Simulation summary

Q: What does r²SCAN give for tetragonal B1 C1 Cr4 (P4/mbm, no. 127)?
A: The ΔH_f is 0.0 eV/atom.

Q: What does r²SCAN give for tetragonal Fe1 Si2 (I4/mmm, no. 139)?
A: The volume per atom is 12 Å^3/atom.
In experiments on Fe1 Si2 (P4/mmm), the volume is 12.47 Å³/atom (diffraction).

Task: estimate the DFT-LDA result for defect chalcopyrite HgGa₂Se₄ (ε = +3% along [001], all other strain components zero).
Answer: average electron effective mass 0.10 m_e

Q: What does PET-MAD-S 1.6 (machine-learned potential) give for tetragonal Au1 Ga1 Mg2 Se4 (I-42m, no. 121)?
A: The volume per atom is 25 Å^3/atom.

Q: What does PET-OMat-S (machine-learned potential) give for wurtzite InN (P6₃mc, no. 186) ((0001) biaxial strain, ε = +2.25%)?
A: The min. optical phonon freq. at Γ (imag. as negative) is 90.33 1/cm.

Q: What does GGA-PBEsol give for tetragonal Pd4 Si1 (P4/nmm, no. 129)?
A: The volume per atom is 15 Å^3/atom.

Q: What does PET-OMat-S (machine-learned potential) give for Ti3Rh6Fe2Ir (C2/m) (remark: without LO-TO splitting)?
A: The highest-frequency Γ mode without LO–TO splitting is 251 1/cm.

Task: estimate the vdW-DF3-opt2 result for monoclinic ordered Al₀.₇₅Ga₀.₂₅O (C2, no. 5) ((001) biaxial strain, ε = -1%) (remark: doubtful).
Answer: hole effective mass m_h* harmonically averaged over directions 1.130 m_e

Task: estimate the rMS-RPBEl result for hexagonal Cd1 Li1 Yb1 (P-6m2, no. 187) (under uniaxial strain of -1.5% in the [11-20] direction) (remark: 4f levels left out).
Answer: theoretical band gap 0.0 eV

Task: estimate the SOGGA result for L12 Fe₃Ga (parallel spin alignment).
Answer: magnetic moment 1.7 μ_B/atom

Q: What does r2SCAN+rVV10 give for In6GaSb7 (R3)?
A: The volume per atom is 34 Å^3/atom.

Task: estimate the SOGGA result for cubic Au3 V1 (Pm-3m, no. 221).
Answer: volume per atom 16 Å^3/atom

Task: estimate the HSE06+D3 result for tetragonal F2 Xe1 (I4/mmm, no. 139) (under uniaxial strain of -1.5% in the [001] direction).
Answer: theoretical minimum direct energy gap 4.848 eV and hole effective mass m_h* harmonically averaged over directions 1.761 m_e

Q: What does GGA-PBEsol give for tetragonal Hf1 In2 Rh4 Si1 (P4/mmm, no. 123)?
A: The ΔH_f is -0.6 eV/atom.

Task: estimate the r²SCAN result for tetragonal Mn1 Sn1 Sr1 (P4/nmm, no. 129) (pressurized to 0.5 GPa).
Answer: magnetic moment 0.0 μ_B/atom

Q: What does B1WC give for Sr2Bi2O2Se3 (C2/m)?
A: The theoretical minimum direct energy gap is 1.954 eV.

Q: What does r²SCAN give for tetragonal Au1 In1 Ni2 (P4/mmm, no. 123)?
A: The volume per atom is 14 Å^3/atom.

Task: estimate the r²SCAN result for cubic Cu4 Mg1 Sn1 (F-43m, no. 216) (under uniaxial strain of -1.5% in the [001] direction).
Answer: density of electronic states g(E) within roughly 0.2 eV on either side of the Fermi level 0.140 states/eV per atom, energy difference ΔE with respect to the unstrained lattice 1.484 meV/atom and σ_uniaxial (tensile > 0) -2.125 GPa

Q: What does HSE give for In2AlGaP2As2 (Cmm2)?
A: The volume per atom is 24 Å^3/atom.

Q: What does r²SCAN give for moganite (SiO₂) (C2/c, no. 15) (under uniaxial strain of -1.5% in the [100] direction)?
A: The volume per atom is 13 Å^3/atom.
In the lab, unstrained SiO2 (C2/c) shows a volume of 12.67 Å³/atom (298 K, diffraction).

Task: estimate the HSE result for monoclinic Fe1 Mn5 Pd6 (C2/m, no. 12) (remark: not the ground state).
Answer: magnetic moment 2.3 μ_B/atom

Task: estimate the MACE-MPA-0 (machine-learned potential) result for orthorhombic Cu2 Nb1 Ta3 W2 (Pmm2, no. 25).
Answer: min. optical phonon freq. at Γ (imag. as negative) 85.95 1/cm

Task: estimate the GW (G₀W₀@r2SCAN) result for triclinic C₄H₂₀B₄Cl₂N₂O₆ (P-1, no. 2) (under uniaxial strain of +2.4% in the [010] direction).
Answer: theoretical band gap 7.2 eV

Q: What does HISS give for L12 TiIr₃ (pressurized to 6 GPa)?
A: The density of electronic states g(E) within roughly 0.2 eV on either side of the Fermi level is 0.402 states/eV per atom and the average electron speed at the Fermi level is 6.321 10⁵ m/s.